r2SCAN predicts that CoRu [Pmma] has a bulk modulus of 249 GPa.
r2SCAN predicts that Er3Au4Al4 [Immm] has a bulk modulus of 111 GPa.
r2SCAN+U+rVV10 gives 2H delafossite CuAlO2 a bulk modulus of 192 GPa. When CuAlO2 (R-3m) is measured, the bulk modulus is 200 GPa (high-pressure X-ray diffraction).
r2SCAN+U predicts that NiAsO3 [R-3] has a bulk modulus of 64 GPa.